First-principles data

[GW (G0W0 from PBE)] 2H-PbI2 (P-3m1), -1.2% biaxial strain in the (0001) plane: calculated direct band gap = 3.034 eV; vs measured: unstrained PbI2 (hexagonal, P-3m1): band gap 2.3 eV (300 K, direct)
[r2SCAN] trigonal TiSiC2 (P3m1), lattice parameters set to ZrSiC2 values: calculated direct band gap = 1.439 eV
[GFN1-xTB (tight binding)] trigonal ordered MoS1.5Se0.5 (P3m1), uniaxial strain ∥ [1-100]: +1.2% (remark: doubtful: it relaxed to a cell whose proportions differ from the given one's by over 8%): calculated direct band gap = 0.892 eV
[HSE06@PBE] GeBi2Se2Te2, two-dimensional structure: calculated direct band gap = 1.414 eV
[PBE] cubic perovskite SrCsF3: calculated direct band gap = 6.471 eV
[HSE06@PBE] SnSiO4 (F222), -1% biaxial strain in the (001) plane: calculated direct band gap = 4.207 eV
[HSEsol] tetragonal ordered TlCl0.5Br0.5 (P4mm): calculated direct band gap = 2.659 eV
[PBE] α-cristobalite SiO2: calculated direct band gap = 5.504 eV; vs measured: SiO2 (P42/mnm): optical gap 8.75 eV (single crystal, 290 K, optical absorption threshold)
[PBE] TiO2 (P3121), on the lattice of SnO2: calculated direct band gap = 3.513 eV; vs measured: unstrained TiO2 (anatase, I41/amd): smallest direct gap 3.98 eV (experiment quoted from earlier work)
[GW (G0W0 from LDA)] tetragonal ordered In0.5Al0.5Sb (P-4m2): calculated direct band gap = 0.872 eV
[PBE] orthorhombic ordered Mg0.25Cd0.75F2 (Immm): calculated direct band gap = 3.585 eV
[r2SCAN+D3(BJ)-ATM] AlBN2 (Imm2), -0.8% uniaxial strain along [010]: calculated direct band gap = 3.308 eV
[B3LYP] cubic CeOTe (F-43m): calculated direct band gap = 1.888 eV
[GLLB-SC] rhombohedral ordered Ga0.5Al0.5Sb (R3m), -1% biaxial strain parallel to (0001): calculated direct band gap = 1.040 eV
[PBEsol] FeAsS (P21/c): calculated direct band gap = 0.971 eV; vs measured: band gap 0.78 eV
[LDA] CdHgS2 (P3m1) (remark: doubtful: the gap is so narrow that the bands may be crossed or inverted): calculated direct band gap = 0.059 eV